Simulation summary

r2SCAN predicts that Nb2W5 in C2/m (+1% uniaxial strain along [100]) has a density of states within about 0.2 eV of the Fermi level of 0.409 states/eV per atom, an energy relative to the unstrained cell of 1.587 meV/atom and a uniaxial stress, positive in tension of 2.805 GPa.
PET-OMat-S (machine-learned potential) predicts that a freestanding sheet of Ga4Te2SeS (+1% uniaxial strain along the shortest lattice vector) has an energy relative to the unstrained cell of 0.626 meV/atom and a uniaxial stress, positive in tension of 0.596 N/m.
PBEsol gives cubic S in Pm-3m a volume of 16.4 Å³/atom. Experimentally, S (Fddd) has a volume of 25.32 Å³/atom (diffraction).
HSE06 gives rhombohedral GeSi3O8 in R3m a calculated smallest direct gap of 6.635 eV.
PBE gives cubic ErS in F-43m a volume of 30.1 Å³/atom. In the lab, ErS (Fm-3m) shows a volume of 20.15 Å³/atom (diffraction).
PBE gives L10 FeNi (at a pressure of 3 GPa) a net magnetic moment of 1.61 μB/atom. Measurements on FeNi (alloy, Fm-3m) at ambient pressure find a saturation moment per atom of 1.64 μB (magnetic induction).
PBEsol gives rock-salt LiBr in Fm-3m a mean electronic relative permittivity of 3.569, a long-wavelength refractive index (mean over directions) of 1.889 and a birefringence (extraordinary less ordinary index) of 0.000. Measurements on LiBr (Fm-3m) find an electronic permittivity of 3.17 and a refractive index of 1.784 (at 589.3 nm).
r²SCAN+rVV10 gives YTaSe4 in P-6m2 (on the lattice of InTaSe4) a density of states within about 0.2 eV of the Fermi level of 1.005 states/eV per atom.
r2SCAN predicts that orthorhombic Ga4AsSb3 in Cmmm (lattice fixed to that of In4AsSb3) has a density of states within about 0.2 eV of the Fermi level of 0.505 states/eV per atom.
MACE-MPA-0 (machine-learned potential) predicts that monoclinic Rh2Ag3LiO6 in C2/m has a formation energy of -0.83 eV/atom.
PBEsol predicts that rhombohedral V3Zr2Ba2O12 in R-3 (remark: doubtful: the average over energy may be far from the value at the Fermi level itself, and can even change the other way) has a spin polarisation near the Fermi level of 94.68 %.
PBE predicts that L12 GaFe3 in Pm-3m (ferromagnetic (111) planes stacked antiferromagnetically) (remark: doubtful: it includes the strain energy of another functional's geometry) has an energy relative to the ferromagnetic start of 198.9 meV per Fe atom.